Simulation summary

Calculations on Ga$_3$Al$_3$P$_2$As$_4$ (space group P3m1) (under +3.38% shear between [1$\bar{1}$00] and [0001]) with GGA-PBE yield a reciprocal of the direction-averaged inverse hole effective mass of 0.206 m0.
Calculations on KNaF$_2$ (space group R$\bar{3}$m) with GGA-PBEsol yield a lowest q = 0 optical phonon frequency ν$_{opt}$ (minus sign if imaginary) of 136.4 cm⁻¹ and a ⟨ε$_∞$⟩ of 1.987.
With HSEsol, we obtain for Cd2SeS (space group P-4m2) (+1.5% biaxial strain in the (001) plane, other dimensions held) a computed lowest direct band-gap energy E$_{dir}$ of 1.495 eV.
With GGA-PBEsol, we obtain for LiInO$_2$ (space group I4$_1$/amd) (+3% equibiaxial strain in (001), other strain components zero) an average nearest-neighbor distance of 2.180 Å, a distance from lithium to the closest atom in its first coordination shell of 2.240 Å and a longest Li–neighbour distance in the first coordination sphere of 2.474 Å.
Calculations on Au$_2$P$_3$ (space group C2/m) (+4.5% strain along [001], no Poisson relaxation) with HSE yield a computed energy gap of 0.26 eV.
Calculations on Pt$_2$GeSi (space group Pmn2$_1$) (+1% equibiaxial strain in (010), other strain components zero) with SevenNet-l3i5 (machine-learned potential) yield a total energy per atom referenced to zero strain of 3.244 meV/atom and a mean in-plane normal stress in the tension-positive convention of 3.071 GPa.
In experiments on WIr (Pmma), the volume is 14.78 Å³/atom (diffraction). With LDA, we obtain for WIr (space group P4/nmm) a V/N of 14.7 Å³ per atom.
Calculations on MnZnTiO$_4$ (space group Imma) with GGA-PBE yield a V/N of 11.4 Å³ per atom.
With GGA-PBEsol, we obtain for Zn$_2$SeTe (space group P3m1) (+3% (0001) biaxial strain) a lowest q = 0 optical phonon frequency ν$_{opt}$ (minus sign if imaginary) of 44.57 cm⁻¹.
With GGA-PBEsol, we obtain for PbSnO$_3$ (space group I4/m) (-1% (001) biaxial strain) a total energy per atom referenced to zero strain of 0.834 meV/atom and a mean in-plane normal stress in the tension-positive convention of -0.538 GPa.
With rSCAN, we obtain for YNi2B2Ge (space group I4/mmm) a D(E) averaged from about 0.2 eV below to about 0.2 eV above E$_F$ of 0.316 states/eV per atom.
With LAK, we obtain for Zr$_5$CN$_4$ (space group C2/m) (+1.6% (100) biaxial strain) a D(E) averaged from about 0.2 eV below to about 0.2 eV above E$_F$ of 0.289 states/eV per atom.
Calculations on a 2D sheet of MgO with GGA-PBE yield an E$_{vac}$ − E$_{VBM}$ of 4.93 eV.
With PET-OMat-S (machine-learned potential), we obtain for InAlSb$_2$ (space group R3m) a Hill shear modulus of 21.63 GPa, a Young's modulus E in the Hill approximation of 55.66 GPa, a stiffness matrix element C11 of 76.97 GPa, a stiffness matrix element C12 of 29.77 GPa, a stiffness matrix element C13 of 24.08 GPa and a stiffness matrix element C33 of 81.58 GPa.
Calculations on CuPt-ordered Ga$_2$SbAs with LAK (remark: doubtful) yield a D(E) averaged from about 0.2 eV below to about 0.2 eV above E$_F$ of 0.009 states/eV per atom.
Calculations on TaVO$_5$ (space group P2$_1$/m) (under uniaxial strain of -0.5% in the [100] direction) with GGA-PBEsol (remark: doubtful) yield a m$_e$* of 4.83 m0.
With LDA, we obtain for WMoSe$_2$Te$_2$ (space group P3m1) a computed lowest direct band-gap energy E$_{dir}$ of 1.195 eV.
In the lab, unstrained PtSe2 (1T, P-3m1) shows a = 3.728, c = 5.081 Å. In the lab, unstrained PtSe2 (P-3m1) shows a density of 9.53 g/cm³. Calculations on 1T-PtSe$_2$ (space group P$\bar{3}$m1) (+1.6% (0001) biaxial strain) with PBE+D3(BJ) yield an a-axis lattice constant of 3.832 Å, a lattice parameter c of 4.716 Å, a crystallographic density D$_x$ of 9.774 g/cc, an average nearest-neighbor distance of 2.540 Å, a distance from platinum to the closest atom in its first coordination shell of 2.540 Å and a longest Pt–neighbour distance in the first coordination sphere of 2.540 Å.
Calculations on Au$_2$S$_3$ (space group Fdd2) with GGA-PBEsol yield a V/N of 20.2 Å³ per atom.
In the lab, unstrained TiO2 (anatase, I41/amd) shows a hole mass of 0.8 m_e. Calculations on TiO$_2$(B) (space group C2/m) (-3% (001) biaxial strain) with GFN1-xTB (tight binding) (remark: doubtful) yield a reciprocal of the direction-averaged inverse hole effective mass of 2.803 m0.
Calculations on VWN$_2$ (space group Pmm2) with GGA-PBE yield a ΔH$_f$ of -0.67 eV/atom.
When BaBr2 (Pnma) is measured, the volume is 33.90 Å³/atom (diffraction). With GGA-PBEsol, we obtain for fluorite-type BaBr2 (space group Fm-3m) a V/N of 36.5 Å³ per atom.
Measurements on unstrained AlF3 (R-3c) find a volume of 10.92 Å³/atom (diffraction). With r²SCAN, we obtain for cubic AlF$_3$ (-2% (001) biaxial strain) a V/N of 11.2 Å³ per atom.
Calculations on BaSn2S3 (space group Cmcm) with SCAN yield a D(E) averaged from about 0.4 eV below to about 0.4 eV above E$_F$ of 0.279 states/eV per atom.
Calculations on ThSbTe (space group P4/nmm) with SevenNet-0 (machine-learned potential) yield a V/N of 30.2 Å³ per atom.
Calculations on Ge$_2$SbGaTe$_5$ (space group P3m1) (-1% (0001) biaxial strain) with PBE+rVV10L yield a D(E) averaged from about 0.2 eV below to about 0.2 eV above E$_F$ of 0.311 states/eV per atom, a total energy per atom referenced to zero strain of 1.298 meV/atom and a mean in-plane normal stress in the tension-positive convention of -0.713 GPa.
With PET-OMat-S (machine-learned potential), we obtain for Al2AsSb (space group P-4m2) a lowest q = 0 optical phonon frequency ν$_{opt}$ (minus sign if imaginary) of 77.94 cm⁻¹.
In experiments on CuInO2 (R-3m), the volume is 13.60 Å³/atom (diffraction). Calculations on 2H-CuInO$_2$ with LDA yield a V/N of 13.4 Å³ per atom.
With MACE-MPA-0+D3(BJ) (machine-learned potential), we obtain for CsRbPb$_2$I$_6$ (space group P4/mmm) a V/N of 50.2 Å³ per atom.
Calculations on Ag$_5$CuSn$_6$ (space group P$\bar{3}$m1) with GGA-PBEsol yield a stiffness matrix element C33 of 141.0 GPa and a stiffness matrix element C44 of 37.78 GPa.
When BTaO4 (I41/amd) is measured, a = 6.213, c = 5.486 Å (zircon type) and the density is 7.86 g/cm³ (behierite). With GGA-PBEsol, we obtain for zircon-type BTaO$_4$ an a-axis lattice constant of 6.219 Å, a lattice parameter c of 5.480 Å, a crystallographic density D$_x$ of 8.016 g/cc and an average nearest-neighbor distance of 1.565 Å.
Calculations on Nd2Co3Al9 (space group Cmcm) with GGA-PBE yield a ΔH$_f$ of -0.52 eV/atom.